First-principles data

Compound & Symmetry & System & Method & Remark & Result & measured \\
\hline
hexagonal Li₃P & P6₃/mmc, no. 194 & point defect S_P, 1 out of 6 & PBE+D3(BJ) & doubtful: the moment doesn't fit the electron count, so bands are partly filled on this k-mesh & net spin moment of the cell 0.852 μB; largest spin moment on one atom 0.014 μB & - \\
AlN(10-10) surface & - & 13.6-Å-thick slab & BLYP & - & calculated smallest direct gap 2.995 eV & bulk AlN (2H, P63mc): band gap 6.2 eV (300 K) \\
Nb₄CrN₅ & I4/mmm, no. 139 & - & vdW-DF-cx & not the ground state & net magnetic moment 0.3 μB/atom & - \\
RbO₃Cl & R3m, no. 160 & - & MACE-MPA-0 (machine-learned potential) & - & volume 20 Å³/atom & volume 17.51 Å³/atom (diffraction) \\